BNbO4 (F-43m, cubic), substitutional F impurity at the O site, site fraction 1/16
functional: DD-RSH-CAM
computed largest spacing between adjacent energy levels near the Fermi level: 5.961 eV
computed energy gap between occupied and unoccupied states: 1.715 eV
net spin magnetic moment per cell: 1 Bohr magnetons
maximum local spin moment: 0.158 Bohr magnetons

ceria (CeO2) (Fm-3m, cubic), (111) surface plane, t_film = 12.5 Å
functional: hybrid DFT (HSE06)
computed min. direct gap: 3.677 eV
experimental value: bulk CeO2 (cubic fluorite, Fm-3m): smallest direct gap = 3.27 eV (powder, UV-vis absorption)

BiSbTe3, nanosheet
functional: HSE06@PBE
valence band maximum below the vacuum level: 5.35 eV

ScHfN (P3m1), (11-20) surface, 4.8 Å film
functional: optB88-vdW
work function: 3.24 eV

In4AlAs3Sb2 (R3m, rhombohedral), (11-20) surface plane, t_film = 6.5 Å
functional: HSE12
remark: doubtful: this k-mesh is coarse for a metal
CBM depth below vacuum: 4.31 eV

Sc3RuAg2 (P4/mmm, tetragonal), neutral Sc vacancy (14-fold site), supercell size: 24 atoms
functional: DFT (r2SCAN)
average outward relaxation of the first-neighbor shell around the defect: -0.026 Å
greatest distance moved by any host atom: 0.083 Å

RhPt2 (I4_1/amd, tetragonal), (001) surface plane, t_film = 5.8 Å
functional: r2SCAN+rVV10
remark: doubtful: it includes the strain energy of another functional's geometry
specific surface energy: 2.73 J m⁻²

HfAgCuIn (F-43m, cubic), (110) surface plane, t_film = 6.9 Å
functional: r2SCAN+SOC
work function: 4.53 eV

Ni5SiAs (P4/mmm, tetragonal)
functional: DFT (r2SCAN)
unit-cell parameter a: 3.585 Å
unit cell dimension c: 6.303 Å

HfTi4C2N3 (I4mm, tetragonal), (110) surface plane, t_film = 4.3 Å
functional: DFT (r2SCAN)
specific surface energy: 1.69 J m⁻²

RhNbSe2Te2 (Pm, monoclinic), nanosheet, 2-layer slab
functional: DFT-LDA
electronic DOS in a window of about ±0.2 eV centered on the Fermi energy: 0.167 states/eV per atom

La2Pd4GaAs3 (P-4m2), neutral As-on-Pd antisite (site 2 of 3), 30-atom cell
functional: hybrid DFT (HSE06)
electronic DOS in a window of about ±0.4 eV centered on the Fermi energy: 0.342 states/eV per atom

CoTiRhSe4 (Cm, monoclinic)
functional: DFT (r2SCAN)
net magnetization: 0.29 Bohr magnetons per atom

Pt5Al (C2/m, monoclinic)
functional: DFT-LDA
computed band gap: 0.00 eV

Mg5HgO6 (C2/m, monoclinic)
functional: r2SCAN+D3(BJ)
density: 5.745 g cm⁻³
mean NN distance: 2.094 Å
unit-cell parameter a: 15.91 Å
lattice parameter b: 3.034 Å
unit cell dimension c: 5.296 Å
∠(a, c) of the conventional cell: 109.0 degrees

MgAu2Sn (Fm-3m, cubic), (110) surface plane, t_film = 7.1 Å
functional: hybrid DFT (HSE06)
remark: doubtful
electronic DOS in a window of about ±0.2 eV centered on the Fermi energy: 0.254 states/eV per atom

Hf2TaMoSi2 (Pmc2_1, orthorhombic)
functional: HSE12s
electronic DOS in a window of about ±0.4 eV centered on the Fermi energy: 0.217 states/eV per atom

β-RbCO2, (010) surface plane, t_film = 5.6 Å
functional: hybrid DFT (HSE06)
computed band gap: 0.00 eV

VPt2Pd (P4/mmm, tetragonal)
functional: DFT-LDA
electronic DOS in a window of about ±0.4 eV centered on the Fermi energy: 1.038 states/eV per atom
degree of spin polarisation around EF: 68.82 %
maximum local spin moment: 1.393 Bohr magnetons

Pd5AuIn6 (P2/m, monoclinic), (001) surface plane, t_film = 20.9 Å
functional: optB88-vdW
electronic DOS in a window of about ±0.2 eV centered on the Fermi energy: 0.360 states/eV per atom

PdCuGa (I4mm), (100) surface, 4.6 Å film
functional: DFT (PBEsol)
specific surface energy: 1.60 J m⁻²

La2Sc3 (R-3m, rhombohedral), (11-20) surface plane, t_film = 3.4 Å
functional: hybrid DFT (HSE06)
electronic DOS in a window of about ±0.2 eV centered on the Fermi energy: 1.820 states/eV per atom

Sc8C3Se3O (R-3m)
functional: r2SCAN+SOC
electronic DOS in a window of about ±0.4 eV centered on the Fermi energy: 0.360 states/eV per atom

CaSn2O3 (Pnma, orthorhombic)
functional: SevenNet-0+D3(BJ) (machine-learned potential)
bulk modulus B0: 22 GPa